Computed values

Co2Al5 (P63/mmc), neutral Al vacancy (next to 6 Al and 6 Co), 28-atom cell, Al-rich
functional: rev-vdW-DF2
formation energy: 2.19 eV

beta-silicon nitride
functional: PBE
remark: doubtful: it includes the strain energy of another functional's geometry
formation energy: -1.00 eV per atom
lab value: formation enthalpy = -828 kJ/mol (powder, 298.15 K, fluorine combustion calorimetry)

Na$_4$O$_6$SeTe (P3)
functional: MACE-MPA-0+D3(BJ) (machine-learned potential)
volume: 14.6 Å³ per atom

BrKO$_3$ (R3m), (11$\bar{2}$0) facet, d$_{slab}$ = 17.8 Å
functional: r²SCAN
ionization energy: 6.64 eV

ZrSn3S8 (P2/m)
functional: PBE+D3(BJ)
formation energy: -0.80 eV per atom

CaCO (I4mm), (100) surface, 9.0 Å film
functional: PBE
work function: 2.60 eV

Ba$_2$S$_6$ScTa (R$\bar{3}$), (11$\bar{2}$0) facet, d$_{slab}$ = 3.5 Å
functional: HSE06
ionization energy: 5.93 eV

As$_2$LaPd$_2$ (I4/mmm), Cd replacing Pd, on 1 of 10 sublattice sites
functional: r²SCAN
density of states within about 0.4 eV of the Fermi level: 0.358 states/eV per atom

HfN$_6$Ti$_5$ (P2/m), neutral vacant N site (site 3 of 4), 24-atom supercell
functional: r²SCAN
density of states within about 0.4 eV of the Fermi level: 0.405 states/eV per atom

ordered Sn$_{0.125}$Si$_{0.875}$ (P$\bar{4}$3m), neutral Si-on-Sn antisite, 32-atom supercell, Sn-rich conditions
functional: PET-OMat-S (machine-learned potential)
formation energy: -0.68 eV

ordered In$_{0.5}$Ga$_{0.5}$N (P3m1)
functional: PBE0
computed widest gap near the Fermi level: 1.937 eV
computed gap between filled and empty levels: 1.937 eV
lab value: In0.5Ga0.5N (alloy, wurtzite, P63mc): band gap = 1.75 eV (film, 295 K, optical absorption)

Cd$_3$Se$_3$TeZn (R3m)
functional: PBEsol
volume: 28.4 Å³ per atom

AlN$_2$OTa (Cc), (010) facet, d$_{slab}$ = 9.2 Å
functional: PBE
ionization energy: 5.07 eV

ordered AlAs$_{0.5}$P$_{0.5}$ (P$\bar{4}$m2), Ge replacing Al, on 1 of 16 sublattice sites
functional: PBE
lattice constant a: 3.979 Å
lattice constant c: 5.624 Å
mean distance from the doped site to its 4 nearest neighbours: 2.500 Å
change in volume per atom: 0.504 %

GeRu (Pm$\bar{3}$m), neutral O interstitial defect, 32-atom supercell, Ru-rich conditions
functional: LDA
remark: doubtful: it includes the strain energy of another functional's geometry
formation energy: 0.65 eV

CdMgTe$_3$Zn (P3m1)
functional: PBE
remark: without LO-TO splitting
highest zone-center phonon: 256 cm⁻¹